Na₂InCrO₄ in C2/m (+1.5% equibiaxial strain in (001), other strain components zero) was studied in GGA-PBE, where its largest on-site spin moment equals 2.855 Bohr magnetons, its ΔE vs. the undeformed cell equals 3.512 meV per atom and its half-trace of the in-plane stress tensor (compression negative) equals 3.429 GPa. CdInTeSe in P4/mmm (uniaxially strained by +4.5% along [110]) was studied in PBE+rVV10L, where its mean density of states in a window of roughly ±0.2 eV centred on E_F equals 0.233 states/eV per atom and its average v_F equals 10.84 10⁵ m/s. Rb₂LiV₃F₁₂ in R3̄m was studied in PBE+U, where its net magnetic moment μ equals 0.33 μB/atom. GaGe in P6₃/mmc was studied in PBE+SOC, where its mean density of states in a window of roughly ±0.2 eV centred on E_F equals 0.452 states/eV per atom and its average v_F equals 11.15 10⁵ m/s. ZrTaC₂ in P4/mmm was studied in GGA-PBE, where its cell volume per atom equals 12.0 A^3/atom. Re₃B in Cmcm (uniaxially strained by -1.5% along [100]) was studied in GGA-PBEsol, where its largest B–ligand distance in the first coordination shell equals 2.229 Å and its strain averaged over the two transverse directions equals 0.501 %. TiWZn₆ in P4/mmm ((001) in-plane biaxial strain of +1%) was studied in vdW-DF2, where its calculated energy gap equals 0.00 eV. ordered Cd₀.₅Zn₀.₅Te in P3m1 was studied in HSE06@PBE, where its calculated energy gap equals 1.46 eV. PdAu in R-3m (+1.6% biaxial strain in the (0001) plane) was studied in EAM (force field), where its ΔE vs. the undeformed cell equals 5.116 meV per atom and its half-trace of the in-plane stress tensor (compression negative) equals 3.106 GPa. FeNiAgPb in P4mm was studied in DFT-LDA, where its mean density of states in a window of roughly ±0.2 eV centred on E_F equals 1.014 states/eV per atom, its average v_F equals 2.674 10⁵ m/s, its spin polarization ratio near the Fermi energy equals -65.68 % and its largest on-site spin moment equals 2.910 Bohr magnetons. Hf₂SnGeO₈ in Cmmm ((010) in-plane biaxial strain of -1.5%) was studied in rev-vdW-DF2, where its electron effective mass equals 0.37 m_0. In₂Ga₃SbAs₄ in R3m was studied in GGA-PBEsol, where its cell volume per atom equals 26.1 A^3/atom. Lu₂CrAl₃ in P6₃/mmc was studied in GGA-PBE, where its lattice parameter a equals 5.511 Å and its unit-cell edge length c equals 8.734 Å. Within r²SCAN, ScLiC2 in P4/nmm is found to have a calculated energy gap of 0.00 eV. Within GGA-PBEsol, Ce₂HfO₆ in P3̄m1 is found to have a calculated energy gap of 1.73 eV. Within rigid-ion Morse (force field), Mg₄SnSiO₈ in P3m1 is found to have a stiffness matrix element C11 of 107.8 GPa, a stiffness matrix element C12 of 92.37 GPa, a stiffness matrix element C13 of 61.80 GPa, a stiffness matrix element C33 of 263.3 GPa and a stiffness matrix element C44 of 20.90 GPa. wurtzite boron phosphide (at 2.5 gigapascals) was studied in DFT-LDA, where its relative change in volume ΔV/V_0 equals -1.367 %. Be₅Pd in F4̄3m ((110) in-plane biaxial strain of +0.5%) was studied in PET-OMat-S (machine-learned potential), where its ΔE vs. the undeformed cell equals 0.477 meV per atom and its half-trace of the in-plane stress tensor (compression negative) equals 1.705 GPa. Within GGA-PBE, Na₂FBr in Pmmn ((100) in-plane biaxial strain of -0.8%) is found to have a ΔE vs. the undeformed cell of 0.579 meV per atom and a half-trace of the in-plane stress tensor (compression negative) of -0.452 GPa. Within GGA-PBE, Fe₂Co₄PbSi in R3̄m ((0001) in-plane biaxial strain of +0.5%) is found to have a lattice parameter a of 4.060 Å, a unit-cell edge length c of 21.44 Å, a D_calc of 9.484 g/cc, an average nearest-neighbor distance ⟨d_NN⟩ of 2.378 Å, a shortest bond length from Si to its first coordination sphere of 2.256 Å and a largest Si–ligand distance in the first coordination shell of 2.454 Å. A 2D sheet of tin monoxide (strained +1% along both in-plane axes) was studied in DFT-LDA, where its ΔE vs. the undeformed cell equals 0.736 meV per atom and its average in-plane stress (tensile positive) equals 0.488 N/m. In the lab, Zr0.5Ti0.5O2 (alloy, Pbcn) shows a band gap of 3.65 eV (diffuse reflectance at room temperature). ordered Zr₀.₅Ti₀.₅O₂ in P4̄m2 was studied in r²SCAN, where its calculated energy gap equals 2.88 eV. Within B3LYP, SnSiO4 in F-43m (at 1.5 GPa) is found to have a calculated energy gap of 5.22 eV. ordered GaTe₀.₅Se₀.₅ in R3m ((0001) in-plane biaxial strain of +1%) was studied in PBE+D3(BJ), where its relative change in the (0001) interplanar spacing equals -0.732 %. LiLa₄CoO₈ in Cmmm was studied in PBE+U, where its enthalpy of formation equals -3.25 eV per atom. Within PBE+D3(BJ), CuInBr4 in P3m1 is found to have a net magnetic moment μ of 0.09 μB/atom. Within GGA-PBEsol, IrAl2 in I4/mmm is found to have a cell volume per atom of 14.1 A^3/atom. Within r²SCAN, Ag₁₂Sn₃Sb in Pmm2 (uniaxially strained by +1.6% along [001]) is found to have a mean density of states in a window of roughly ±0.4 eV centred on E_F of 0.253 states/eV per atom, a ΔE vs. the undeformed cell of 0.847 meV per atom and a uniaxial stress (tension positive) of 0.868 GPa. Within vdW-DF-C09, Zr₃Ge₃N₈ in R3 (remark: doubtful: it relaxed to a cell whose proportions differ from the given one's by over 8%) is found to have an electron effective mass of 1.39 m_0. Ga₂AlN₂P in P3m1 was studied in r²SCAN, where its enthalpy of formation equals -0.61 eV per atom. ordered W₀.₅Mo₀.₅Si₂ in P2 was studied in PET-OMAD-S (machine-learned potential), where its enthalpy of formation equals -0.48 eV per atom. Experimentally, LiZnP (F-43m) has a volume of 16.08 Å³/atom (diffraction). half-Heusler lithium zinc phosphide was studied in GGA-PBE, where its cell volume per atom equals 15.8 A^3/atom.